1. ScGaZnO4 in R3m, No. 160, fixed InGaZnO4 cell: PBEsol average nearest-neighbor distance ⟨dNN⟩ 1.990 angstrom, ⟨dNN⟩ (Sc site, 6-fold coordination) 2.163 angstrom
2. Cs3ZnCl5 in I4/mcm, No. 140, +1.5% [100] uniaxial strain: PBEsol CBM effective mass 0.42 m₀
3. HfSnO4 in P2/c: HSE06@PBE theoretical lowest direct bandgap 4.891 eV
4. SiO2 in Ama2, No. 40, +2% isotropic strain within the (100) plane: PBEsol mean atomic volume 16.1 Å^3/atom; vs measured: unstrained SiO2 (P3121): volume 12.62 Å³/atom (diffraction)
5. Hf3SiO8 in P2/m, at 10 GPa: r2SCAN theoretical lowest direct bandgap 3.709 eV
6. ordered GeS0.5Se1.5 in P3m1, No. 156: PBE+D3(BJ) elastic modulus C33 33.46 GPa, elastic modulus C44 10.53 GPa
7. VMoGeSi3 in Amm2, No. 38: WC ΔEf -0.42 eV atom⁻¹
8. RbAgIn2Br8 in P-1, No. 2, under 1 GPa pressure: r2SCAN CBM effective mass 0.40 m₀
9. CSi13 in R3, No. 146: r2SCAN theoretical bandgap 0.89 eV
10. ordered In0.5Ga0.5As in P3m1, No. 156: LDA (remark: doubtful) shear modulus (VRH average) 32.72 GPa, polycrystalline Young's modulus (Hill) 83.91 GPa, elastic modulus C11 108.4 GPa, elastic modulus C12 46.86 GPa, elastic modulus C13 32.72 GPa, elastic modulus C33 138.0 GPa
11. Si2GeC in Cm, No. 8, +2% strain along [010], no Poisson relaxation: PBEsol density of states N(E) averaged over approximately EF ± 0.2 eV 0.158 states/eV per atom, E(ε) − E(0) 2.876 meV/atom, uniaxial normal stress (compression negative) 3.380 GPa
12. Er2CoGa3 in P63/mmc: PBE lattice constant a 8.704 angstrom, lattice parameter c 6.934 angstrom
13. AgCu4NiSn2 in R3m, at 8 GPa: PBEsol volumetric strain -5.157 %
14. ordered Ge0.375Si0.625 in Pmm2, No. 25: B3LYP theoretical lowest direct bandgap 1.850 eV
15. NbSTe in P3m1, P3m1 order with 20% unlike pairs: LDA (remark: doubtful: it includes the strain energy of another functional's geometry) total energy with respect to the P-6m2 configuration with 30% unlike-atom pairs -8.106 meV/atom
16. ZrSSe, ultrathin sheet, +2% in-plane biaxial strain: HSE06 (remark: doubtful) VBM depth below vacuum 6.50 eV
17. Ag3Pt in Pm-3m, No. 221, +0.75% isotropic strain within the (001) plane: PBE theoretical bandgap 0.00 eV
18. K2AgSbF6 in Fm-3m, No. 225: PET-OMat-S (machine-learned potential) mean atomic volume 19.6 Å^3/atom
19. Cs2NaInI6 in P4/mmm, No. 123, under 0.5 GPa pressure: PBEsol lattice constant a 5.951 angstrom, lattice parameter c 11.85 angstrom, mass density 4.611 g/cc, average nearest-neighbor distance ⟨dNN⟩ 3.110 angstrom, minimum first-shell distance around In 2.779 angstrom, first-shell In bond distance (max.) 2.976 angstrom
20. Mg3Sb2As2P2 in Cmm2, No. 35, +1% [010] uniaxial strain: r2SCAN theoretical bandgap 0.00 eV
21. ZrSiO4 in P2_1/c, No. 14, fixed GeSiO4 cell: PBEsol average nearest-neighbor distance ⟨dNN⟩ 1.714 angstrom, ⟨dNN⟩ (Zr site, 6-fold coordination) 2.030 angstrom
22. Si in Ia-3, No. 206: PBEsol total energy with respect to the diamond structure 120.2 meV/atom
23. Pb2HgSe2Te in Immm: HSE06 theoretical bandgap 0.00 eV
24. ordered MoSe0.5Te1.5 in P3m1, No. 156, +2% [11-20] uniaxial strain: HSE06@PBE theoretical bandgap 0.83 eV